Formula; Space group; Case; experimental value; Theory; Remark; Highest Γ-point phonon frequency [cm^-1]
GaAl3AsSb3; Amm2; at 2 GPa; -; DFT (r2SCAN); without LO-TO splitting; 365
La2ScZn; P4mm, #99; -; -; DFT (PBEsol); without LO-TO splitting; 179
BaTiAs2; P6_3/mmc, #194; biaxially strained by +3.6% in the (0001) plane, cell otherwise fixed; -; DFT (PBEsol); without LO-TO splitting; 228
NaLiHgF6; P312, #149; -; -; DFT (PBEsol); without LO-TO splitting; 448
Ni2AuZn3; P4/mmm, #123; -; -; MACE-MPA-0 (machine-learned potential); "doubtful: it relaxed to a cell whose proportions differ from the given one's by over 8%; without LO-TO splitting"; 205
Cr2S3Se; P3m1; at 8 GPa; -; r²SCAN+D3(BJ); without LO-TO splitting; 531
CsRhSe2; P-3m1; -; -; PET-OMat-S (machine-learned potential); without LO-TO splitting; 221
AgHSe; Aem2; +1% biaxial strain in the (100) plane; -; rVV10; without LO-TO splitting; 2217
Ge3S5Se; Cm, #8; biaxially strained by +3% in the (001) plane, cell otherwise fixed; -; r²SCAN+rVV10; without LO-TO splitting; 376
Cu2AlBS4; I-4; +1.6% biaxial strain in the (001) plane, other dimensions held; -; hybrid DFT (HSE06); without LO-TO splitting; 617
CaLaPdZn2; Imm2, #44; biaxially strained by +1.2% in the (100) plane; -; DFT (PBEsol); without LO-TO splitting; 220
BaLaZn2Si2; P-3m1, #164; biaxially strained by -1% in the (0001) plane; -; DFT (r2SCAN); without LO-TO splitting; 313
Al4P2AsSb; I-4, #82; -; -; DFT (r2SCAN); without LO-TO splitting; 422
VTa3Nb2C6; P3m1, #156; -; -; DFT (PBEsol); without LO-TO splitting; 691
BaNa2Y; P4/mmm, #123; same cell size and shape as BaCa2Y; -; hybrid DFT (HSE06); without LO-TO splitting; 137
GaNbO4; C2/m; +4.5% biaxial strain in the (010) plane; -; DFT (PBEsol); without LO-TO splitting; 843
C40 CrSi2; P6_222, #180; +1.5% strain applied along the [11-20] axis; CrSi2 (P6222): highest zone-centre phonon = 456 cm⁻¹ (the highest Raman-active mode, at 295 K, by Raman spectroscopy, on a single crystal); hybrid DFT (HSE06); without LO-TO splitting; 510
L21 TiCo2Al; -; biaxially strained by +3.6% in the (001) plane; -; EAM (force field); without LO-TO splitting; 302
SrPt2Cd3; P6/mmm, #191; -; -; DFT (PBEsol); without LO-TO splitting; 207
KAgZnS2; P2/c; on the lattice of KAgCdS2; -; DFT (r2SCAN); without LO-TO splitting; 345
W2Si3C5; P3m1, #156; -; -; DFT (r2SCAN); without LO-TO splitting; 810
YScGa2N4; P4mm, #99; same cell size and shape as YScIn2N4; -; hybrid DFT (HSE06); without LO-TO splitting; 722
SrCa2P2; P-3m1, #164; -; -; AM05; without LO-TO splitting; 259
LaGaF6; R-3, #148; same cell size and shape as LaRhF6; -; DFT (r2SCAN); "doubtful: it relaxed to a cell whose proportions differ from the given one's by over 8%; without LO-TO splitting"; 581
stannite-type Cu2CdGeTe4; -; at p = 1.5 GPa; -; DFT (PBEsol); without LO-TO splitting; 229
Tl2PBi; I-42d, #122; same cell size and shape as In2PBi; -; DFT (PBEsol); without LO-TO splitting; 296
NiAuIn; Imma, #74; under uniaxial strain of +3% in the [010] direction, other dimensions fixed; -; MACE-MPA-0 (machine-learned potential); without LO-TO splitting; 197
CdHg3STe3; Amm2; -; -; PET-OMAD-S (machine-learned potential); without LO-TO splitting; 219
Sr3Ca3SnS8; R-3m, #166; -3% strain applied along the [11-20] axis; -; DFT (r2SCAN); without LO-TO splitting; 280
CaCuGaAl2; I4mm, #107; -; -; hybrid DFT (HSE06); without LO-TO splitting; 279
IrPdCuGa; F-43m; -; -; PET-OMat-S (machine-learned potential); without LO-TO splitting; 206
NaCu4P3; R-3m, #166; -; -; hybrid DFT (HSE06); without LO-TO splitting; 310